GGA-PBEsol predicts that Cd6Si2NF [Fm-3m] has a volume of 19.0 Å³/atom. r2SCAN0+SOC predicts that sodium hexafluorotantalate [P42/mcm] has a calculated band gap of 9.64 eV. GGA-PBEsol predicts that lead tin selenide (Pb3SnSe4) [Cmmm] has a volume of 27.9 Å³/atom. r²SCAN gives MnSbS2Br [C2/m] (biaxially strained by -2% in the (001) plane) a lattice constant a of 12.46 Å, a lattice constant b of 3.770 Å, a lattice constant c of 9.788 Å, a density of 4.632 g/cm³, a mean distance to the nearest neighbour of 2.550 Å and a shortest distance from Sb to its first shell of neighbours of 2.492 Å. Experimentally, MnSbS2Br (C2/m) has a = 12.669, b = 3.851, c = 9.585 Å (diffraction, on the paper's own axes). OFR2 predicts that γ-Cu9In4 (at a pressure of 5 GPa) has a density of states within about 0.4 eV of the Fermi level of 0.184 states/eV per atom. r2SCAN+D3(BJ) predicts that ScSeCl [Pmmn] (remark: doubtful) has a hole mass (harmonic mean over directions) of 0.568 m_e. r²SCAN gives hafnium zirconium nitride (Hf3Zr2N4) [C2/m] (under biaxial strain of +2.4% in the (001) plane, other dimensions fixed) a density of states within about 0.2 eV of the Fermi level of 0.390 states/eV per atom, an energy relative to the unstrained cell of 24.19 meV/atom and a mean in-plane stress, positive in tension of 11.87 GPa. HSE gives GeSb4STe6 [P-3m1] a calculated smallest direct gap of 0.486 eV.